According to PBE+D3(BJ), AsIMg2 in R3m (under biaxial strain of -3% in the (0001) plane) has a V/N of 29.5 Å³/atom.
At the PET-OMAD-S (machine-learned potential) level, ordered Cd0.75Zn0.25Se in Pm shows a V/N of 26.6 Å³/atom.
According to PBE+U, AsAuEu2P in Cmc2_1 has a V/N of 26.5 Å³/atom.
According to DFT (PBEsol), CSn in P6_3mc ([1-100] axis strained uniaxially by -2.4%) has a V/N of 15.6 Å³/atom.
According to DFT (PBEsol), CoFeNi in Imm2 has a V/N of 10.7 Å³/atom.
According to GFN1-xTB (tight binding), ZB InP (under biaxial strain of -0.5% in the (001) plane) has a V/N of 26.6 Å³/atom. When unstrained InP (F-43m) is measured, the volume is 25.41 Å³/atom (diffraction).
According to DFT (PBE), BiCoSb4V10 in I422 has a V/N of 16.1 Å³/atom.
According to DFT (PBE), As3Ga4In4P5 in Cm ([010] axis strained uniaxially by -0.8%) has a V/N of 24.5 Å³/atom.
At the PET-OMat-S (machine-learned potential) level, Ta3NbN4 in C2/c shows a V/N of 10.8 Å³/atom.
According to DFT (PBEsol), Mo2Rh3 in P-3m1 (at 5 GPa) has a V/N of 14.1 Å³/atom.
According to MACE-MPA-0+D3(BJ) (machine-learned potential), Cd2MgSeTe2 in Cm ([010] axis strained uniaxially by -1.5%) has a V/N of 31.9 Å³/atom.
According to DFT (PBEsol), As2Ga2InSb in Imm2 (under biaxial strain of -1% in the (001) plane) has a V/N of 26.0 Å³/atom.
At the AM05 level, InO2ScSe in P2/m shows a V/N of 16.9 Å³/atom.
At the r²SCAN+rVV10 level, C2NbTi in P4/mmm shows a V/N of 10.8 Å³/atom.
At the DFT (PBEsol) level, tetragonal Si3Ta5 shows a V/N of 15.6 Å³/atom. Measurements on it find a volume of 15.76 Å³/atom (diffraction).
According to CHGNet 0.3.0 (machine-learned potential), O2SeY2 in P-3m1 has a V/N of 17.8 Å³/atom.